First-principles data

Calculations on MoReSe4 (space group P-6m2) with PW91 yield a density of electronic states g(E) within roughly 0.2 eV on either side of the Fermi level of 0.560 states/eV per atom. With r²SCAN, we obtain for cubic IrNiSi (space group F$\bar{4}$3m) a mean atomic volume of 13.9 Å³ per atom. Calculations on tetragonal Ba$_{2}$CaReS$_{6}$ (space group I4/m) with PBEsol yield a mean atomic volume of 23.9 Å³ per atom. With MACE-MPA-0 (machine-learned potential), we obtain for monoclinic Pt$_{2}$RuNiSi$_{4}$ (space group Pm) (remark: without LO-TO splitting) a highest Γ-point phonon frequency of 391 1/cm. With PBE+D3(BJ), we obtain for Hf3TiS8 (space group P2/m) (remark: doubtful) an electron effective mass m* of 0.59 m₀. With PBE, we obtain for LiGaAsCl (space group I212121) (at 1.5 GPa) (remark: doubtful) a static dielectric constant of 14.7. With PBEsol, we obtain for rock-salt NaI (under biaxial strain of +2.4% in the (110) plane, other dimensions fixed) a static dielectric constant of 8.4. In the lab, unstrained NaI (NaCl structure, Fm-3m) shows a static permittivity of 7.46 (350 K). Calculations on hexagonal NbReS$_{2}$Se$_{2}$ (space group P$\bar{6}$m2) with PBE+D3(BJ) yield a computed band gap E$_{g}$ of 0.00 eV. With MACE-MPA-0 (machine-learned potential), we obtain for tetragonal ordered W$_{0.5}$Mo$_{0.5}$O$_{3}$ (space group P4/mmm) a C$_{44}$ of 63.18 GPa, a VRH Poisson's ratio of 0.266, a longitudinal wave speed c$_{L}$ in a polycrystal of 8.007 km s⁻¹, a transverse acoustic velocity v$_{T}$ in polycrystalline form of 4.522 km s⁻¹ and a Θ$_{D}$ (elastic) of 616.4 K. With PET-MAD-S 1.6 (machine-learned potential), we obtain for orthorhombic Sn$_{4}$C$_{3}$Ge (space group Amm2) a mean atomic volume of 18.9 Å³ per atom. With r²SCAN, we obtain for tetragonal Pb$_{2}$TaSnO$_{6}$ (space group P4/mmm) a density of electronic states g(E) within roughly 0.2 eV on either side of the Fermi level of 0.363 states/eV per atom. With LDA, we obtain for tetragonal Tl$_{2}$Ba$_{2}$CuO$_{6}$ (+3% (100) biaxial strain) a density of electronic states g(E) within roughly 0.4 eV on either side of the Fermi level of 0.161 states/eV per atom, an energy difference ΔE with respect to the unstrained lattice of 14.09 meV/atom and an average in-plane normal stress (+ tensile, − compressive) of 4.806 GPa. With MACE-MPA-0 (machine-learned potential), we obtain for rhombohedral YLuO$_{3}$ (space group R3c) (remark: without LO-TO splitting) a highest Γ-point phonon frequency of 586 1/cm. Calculations on orthorhombic SrZrO$_{3}$ (space group Cmcm) with rigid-ion Morse (force field) yield a mean atomic volume of 14.1 Å³ per atom. Experiment gives SrZrO3 (Pnma) a volume of 13.79 Å³/atom (diffraction). Calculations on tetragonal ordered YSc$_{2.5}$Ga$_{0.5}$N$_{4}$ (space group P4/mmm) (-2% (001) biaxial strain) with SevenNet-l3i5 (machine-learned potential) yield a lowest optical phonon frequency at Γ (imaginary shown as negative) of -57.29 1/cm. Calculations on trigonal ordered AlTe$_{0.25}$Se$_{0.25}$S$_{0.5}$ (space group P3m1) (+1.5% (0001) biaxial strain) with LDA yield a mean atomic volume of 24.1 Å³ per atom. With PET-OMat-S (machine-learned potential), we obtain for tetragonal Pb$_{2}$TiO$_{4}$ (space group I4/mmm) a mean atomic volume of 14.4 Å³ per atom. With PBEsol, we obtain for PbPdS2 (space group Imma) (remark: doubtful: the gap is so narrow that the bands may be crossed or inverted) a computed lowest direct bandgap of 0.183 eV. Calculations on Pd3Cu3Sn2 (space group R-3m) with revTPSS yield a density of electronic states g(E) within roughly 0.2 eV on either side of the Fermi level of 0.351 states/eV per atom. With PBEsol, we obtain for a sheet of GaGe2SbS5 an electron effective mass m* of 0.89 m₀. Calculations on trigonal Fe$_{2}$Ni (space group P$\bar{3}$m1) with PW91 yield a mean atomic volume of 11.5 Å³ per atom. With PBEsol, we obtain for orthorhombic HfIr$_{3}$Rh$_{3}$As$_{4}$ (space group Amm2) (-2% (100) biaxial strain) a density of electronic states g(E) within roughly 0.4 eV on either side of the Fermi level of 0.519 states/eV per atom. With PBE+D3(BJ), we obtain for Cu2WS2Se2 (space group Fmm2) (at 6 GPa) a longest Se bond length in the first coordination shell of 2.385 Å and a volume strain ε$_{V}$ of -12.58 %. Calculations on monoclinic InGa$_{3}$Al$_{2}$N$_{6}$ (space group Cm) with r²SCAN yield an electron effective mass m* of 0.21 m₀.